DFT results

Calculations on CsTlSe (C2/m, #12) with rMS-RPBEl yield a calculated band gap of 1.49 eV. Calculations on ordered ZnSe0.125Te0.875 (P3m1, #156) ((10-10) in-plane biaxial strain of -3%, no out-of-plane cell relaxation) with DFT-PBEsol yield a lowest optical phonon frequency at Γ (imaginary shown as negative) of 19.04 cm^-1. With r2SCAN+rVV10, we obtain for MgScNi4 (F-43m) a volume of 12.9 Å^3/atom. With DFT-PBEsol, we obtain for HfV2In4 (I4/mmm) a volume of 18.8 Å^3/atom. Calculations on Y2ZrN3 (P-3m1, #164) with DFT-PBEsol yield a calculated band gap of 0.00 eV. With DFT-PBEsol, we obtain for MgNiSc2 (P4/mmm, #123) (remark: doubtful: the cell and its end members may not have kept one structure) a ΔE_mix vs. Pm-3m MgSc and Pm-3m NiSc of 134.4 meV per atom. Calculations on wurtzite MgSe (P63mc) with DFT (LDA) yield a calculated minimum direct band gap of 2.402 eV. Experiment gives MgSe (zincblende, F-43m) a band gap of 4.0 eV. With DFT-r2SCAN, we obtain for TeO2 (C2, #5) (remark: doubtful: it relaxed to a cell whose proportions differ from the given one's by over 8%; without LO-TO splitting) a top zone-centre optical mode of 783 cm^-1. As measured, TeO2 (alpha-TeO2 tetragonal, P41212) has a highest zone-centre phonon of 784 cm⁻¹ (single crystal, polarized Raman). With MVS, we obtain for Sc2Se2O6ClF (Pm) a calculated band gap of 4.78 eV. Calculations on beta-InSe (P63/mmc) (-1% uniaxial strain along [11-20]) with rVV10 yield a volume of 30.7 Å^3/atom. Calculations on Sc2Mn2CoNi3 (Fmmm, #69) with DFT-HSE06 (remark: without LO-TO splitting) yield a top zone-centre optical mode of 307 cm^-1. With DFT-PBEsol, we obtain for CsCl3 (R-3m, #166) a lowest optical phonon frequency at Γ (imaginary shown as negative) of 40.02 cm^-1, an average ε∞ of 2.417, a long-wavelength index of refraction (isotropic average) of 1.555 and a birefringence n∥ − n⊥ relative to the optic axis of 0.451. With DFT-r2SCAN, we obtain for GaAl2BN4 (I-42m) (remark: without LO-TO splitting) a top zone-centre optical mode of 808 cm^-1. Calculations on ordered AlSb0.25As0.75 (P2_1, #4) with DFT-r2SCAN yield a volume of 22.5 Å^3/atom. Calculations on Zn4CdS3Se2 (I4mm, #107) with SevenNet-0 (machine-learned potential) yield a formation energy of -0.53 eV atom⁻¹. Calculations on PbCl4 (I-42m) with sX-LDA yield a lowest optical phonon frequency at Γ (imaginary shown as negative) of 58.05 cm^-1. Calculations on SrLa2O4 (C2/m, #12) with optB88-vdW yield a calculated band gap of 2.27 eV. Calculations on B2NAs (P-4m2) (+0.8% uniaxial strain along [001]) with DFT-PBEsol yield a lowest optical phonon frequency at Γ (imaginary shown as negative) of 306.6 cm^-1. With EAM (force field), we obtain for ZrTiCu (P4/mmm, #123) (remark: doubtful: it relaxed to a cell whose proportions differ from the given one's by over 8%) a volume of 16.9 Å^3/atom. With MGGAC, we obtain for MnAlSi (I4/mmm) a D(E) averaged from about 0.2 eV below to about 0.2 eV above EF of 0.534 states/eV per atom. With PET-OMAD-S (machine-learned potential), we obtain for BaCaZn (P4/nmm, #129) a K0 of 18 GPa. With EAM (force field), we obtain for Ni2Cu3 (C2/m, #12) a lowest optical phonon frequency at Γ (imaginary shown as negative) of 169.9 cm^-1. With DFT-r2SCAN, we obtain for Ta2CoAl3 (R-3m) a 300 K lattice-scattering resistivity in the basal plane of 44.08 μΩ cm, a ρc (phonon-limited, 300 K) of 33.50 μΩ cm, an electron-phonon coupling parameter of 0.386 and an electron mean free path (EMFP) at 300 K of 3.776 nm. Calculations on Cd3SeC3 (P-6m2, #187) with revTPSS yield a D(E) averaged from about 0.2 eV below to about 0.2 eV above EF of 0.317 states/eV per atom. Calculations on ordered Sn0.6Si0.4 (Imm2, #44) with HISS (remark: doubtful) yield a calculated minimum direct band gap of 0.402 eV. Calculations on Hf3Pt3Ge2C (I-4m2, #119) with DFT-PBEsol yield a volume of 18.1 Å^3/atom. Calculations on alpha-Mg2C3 with DFT (LDA) yield a calculated band gap of 1.57 eV. Calculations on ordered ZnS0.5Se0.5 (P3m1, #156) with mBJ yield a calculated band gap of 3.04 eV. Calculations on Y2In2GaN5 (R-3m, #166) with GW (G0W0 from HSE06) yield a calculated minimum direct band gap of 2.389 eV. Calculations on CoSn2 (I4/mcm, #140) with LDA+SOC yield a D(E) averaged from about 0.2 eV below to about 0.2 eV above EF of 0.507 states/eV per atom. Calculations on HfRh2Pd (P4/mmm, #123) with DFT-PBEsol yield a D(E) averaged from about 0.2 eV below to about 0.2 eV above EF of 0.884 states/eV per atom, an average vF of 3.839 10⁵ m/s, a Hill shear modulus of 116.8 GPa, an E_VRH of 299.8 GPa, an elastic stiffness constant C11 of 344.8 GPa and an elastic stiffness constant C12 of 166.5 GPa. With PET-MAD-S 1.6 (machine-learned potential), we obtain for SrPd2P4 (I4/mmm, #139) a Hill shear modulus of 32.69 GPa, an E_VRH of 87.75 GPa, an elastic stiffness constant C11 of 166.3 GPa, an elastic stiffness constant C12 of 52.45 GPa, an elastic stiffness constant C13 of 57.80 GPa and an elastic stiffness constant C33 of 164.9 GPa.